Computed values

Crystal & Symmetry & System & Method & Remark & Result & measured \\
\hline
Ge3N2P2 & Pm & -2% biaxial strain in the (001) plane & GGA-PBE & - & unit cell dimension a 7.730 Å; b 3.207 Å; c-axis length 9.409 Å; ρ$_{calc}$ 4.509 g/cm³; average nearest-neighbour interatomic distance 2.018 Å; minimum first-shell coordination distance d$_{min}$ of P 2.215 Å & - \\
MgO$_6$ReSr$_2$ & Fm$\bar{3}$m, #225 & - & GGA-PBE & - & ρ$_{calc}$ 6.351 g/cm³; average nearest-neighbour interatomic distance 2.115 Å; unit cell dimension a 7.957 Å; mean Re-site bond distance (CN = 6) 1.924 Å & - \\
hexagonal CdTe & - & under biaxial strain of +1% in the (0001) plane & GGA-PBEsol & without LO-TO splitting & ω$_{max}$(Γ) 144 1/cm & unstrained CdTe (F-43m): highest zone-centre phonon = 141 cm⁻¹ (Raman scattering) \\
AgAsO3 & C2/c & - & GGA-PBE & - & calculated energy gap 0.8 eV & - \\
Cd$_5$Mg$_2$S$_7$ & R3m, #160 & - & r²SCAN & - & calculated energy gap 1.9 eV & - \\
Ge$_5$N$_8$Si & I$\bar{4}$, #82 & +1.5% biaxial strain in (001), no Poisson relaxation & PBE0 & - & calculated direct band gap 4.106 eV & - \\
N$_8$SiTi$_5$ & F$\bar{4}$3m, #216 & - & r²SCAN & - & volume 10 Å³/atom & - \\
BiCu$_3$InNi$_3$ & Pm, #6 & - & SevenNet-l3i5 (machine-learned potential) & doubtful: it relaxed to a cell whose proportions differ from the given one's by over 8% & compression modulus 110 GPa & - \\